| Crystal | Symmetry | Case | Method | Remark | Result | measured |
|---|---|---|---|---|---|---|
| Rh4As4Se3S | R3 | - | PET-OMAD-S+D3(BJ) (machine-learned potential) | - | bulk modulus 151 GPa | - |
| MgSnAsSb | R3m | - | PBEsol | - | energy of formation -0.19 eV/atom | - |
| Y2IrSi | Amm2 | - | PET-OMat-S (machine-learned potential) | - | shear modulus (Hill average) 29.94 GPa; Young's modulus (Hill average) 81.14 GPa; Poisson's ratio (Hill average) 0.355; longitudinal speed of sound in a polycrystal 4.214 km/s; transverse speed of sound in a polycrystal 1.999 km/s; elastic Debye temperature 238.8 K | - |
| ScGa2AlO6 | R-3 | - | HSE06 | - | computed smallest direct gap 5.718 eV | - |
| Sn5C2Ge3 | Cm | - | PET-OMat-S (machine-learned potential) | - | energy of formation 0.45 eV/atom | - |
| RbTaSI2Cl2 | C2 | - | PET-OMAD-S (machine-learned potential) | - | shear modulus (Hill average) 5.39 GPa; Young's modulus (Hill average) 13.19 GPa; highest zone-centre vibration of the computed cell 438.8 cm⁻¹; Poisson's ratio (Hill average) 0.223; longitudinal speed of sound in a polycrystal 1.863 km/s; transverse speed of sound in a polycrystal 1.112 km/s | - |
| scheelite-type PbMoO4 | - | - | PBEsol | - | elastic constant C44 26.14 GPa; highest zone-centre vibration of the computed cell 860.3 cm⁻¹; Poisson's ratio (Hill average) 0.341; longitudinal speed of sound in a polycrystal 3.996 km/s; transverse speed of sound in a polycrystal 1.965 km/s; elastic Debye temperature 268.2 K | C44 = 26.7 GPa (experiment of Coquin 1971), Poisson's ratio = 0.342 (298 K, Hill average from single-crystal elastic constants, ultrasonic pulse), longitudinal speed of sound = 3.7 km/s (scheelite type, single crystal), transverse speed of sound = 1.876 km/s (298 K, Hill average from single-crystal elastic constants, ultrasonic pulse), Debye temperature = 190 K (scheelite, from elastic constants) |
| Zn2As2O7 | C2/c | - | r2SCAN | - | lattice constant a 7.063 Å; lattice constant b 8.388 Å; lattice constant c 9.681 Å; density 4.793 g/cm³; mean distance to the nearest neighbour 1.725 Å; β of the conventional cell 108.4 ° | - |
| BaSrAl4 | F-43m | - | PBEsol | - | phonon-limited resistivity at 300 K 26.6 μΩ cm | - |
| NaTlS | P3m1 | - | PBEsol | - | elastic constant C13 10.55 GPa; elastic constant C33 25.63 GPa; elastic constant C44 5.54 GPa; Poisson's ratio (Hill average) 0.301; longitudinal speed of sound in a polycrystal 2.271 km/s; transverse speed of sound in a polycrystal 1.213 km/s | - |
| Co4Mn3Fe | Im-3m | - | PBEsol | - | energy of formation 0.01 eV/atom | - |
| GaAl5N4P2 | P3m1 | - | PET-MAD-S 1.6 (machine-learned potential) | without LO-TO splitting | top optical phonon 759 cm-1 | - |
| Ta2FeCoCu4 | Cmmm | - | LDA | - | density of states within about 0.2 eV of the Fermi level 0.497 states/eV per atom | - |
| ScZnAlO4 | R3m | - | PBEsol | - | elastic constant C33 304.6 GPa; elastic constant C44 63.37 GPa; Poisson's ratio (Hill average) 0.331; longitudinal speed of sound in a polycrystal 7.961 km/s; transverse speed of sound in a polycrystal 4.002 km/s; elastic Debye temperature 604.6 K | - |
| WSnO4 | Pnna | +1.5% biaxial strain in the (100) plane | DD-RSH-CAM | doubtful: the cell may not be fully relaxed | computed smallest direct gap 2.869 eV | unstrained WSnO4 (β, cubic, P213): band gap = 2.6 eV |
| Cd4STe3 | Amm2 | - | GW (G0W0 from r²SCAN) | - | computed band gap 1.12 eV | - |